Simulation summary

Formula & Symmetry & Case & expt. & Method & Remark & Highest optical phonon frequency at Γ [cm-1] \\
\hline
Ca1 In2 P2 & P6$_{3}$/mmc & constrained to the SrIn$_{2}$P$_{2}$ lattice & - & PET-MAD-S 1.6 (machine-learned potential) & without LO-TO splitting & 276 \\
SC16 GaAs & - & under an applied pressure of 2 GPa & GaAs (F-43m) at ambient pressure: highest zone-centre phonon = 269 cm⁻¹ (far-infrared ellipsometry) & GFN1-xTB (tight binding) & without LO-TO splitting & 237 \\
Y2TaNbO8 & C2 & - & - & SevenNet-l3i5 (machine-learned potential) & without LO-TO splitting & 786 \\
B2NP & P-6m2 & - & - & GFN1-xTB (tight binding) & without LO-TO splitting & 1363 \\